Crystal & Symmetry & System & Theory & Result & observed \\
\hline
Sr12Al14O33 & P1 & - & r2SCAN & ρ 3.45 g cm⁻³; ΔE vs. competing phases 13 meV/atom; crystal binding energy relative to isolated atoms 6.07 eV/atom & - \\
Pt3Ge & C2/m & (10-1) surface & r2SCAN & γ_surf 1.5 J/m² & - \\
Sc12Co6Te & Im-3 & - & r2SCAN & rigidity modulus 35 GPa; Young's modulus 90 GPa & - \\
h-BN(0001) surface & - & - & r2SCAN+rVV10 & VBM depth below vacuum 6.1 eV & - \\
chalcopyrite ZnGeAs2 & I-42d & - & r2SCAN & average volume per atom 23 Å³/atom & volume 22.40 Å³/atom (diffraction) \\
Bi3AsS6 & P21/m & - & G0W0@r2SCAN (with r2SCAN's spin-orbit coupling added) & calculated lowest direct G₀W₀ quasiparticle gap including SOC 1.16 eV; smallest vertical gap minus band gap by single-shot GW including spin-orbit effects 0.11 eV & - \\
Fe7Co & Im-3m & neutral Fe vacancy, Fe-rich & r2SCAN & E_form 1.9 eV & - \\
V5P3N & P63/mcm & (11-22) surface & r2SCAN & work function 4.3 eV & - \\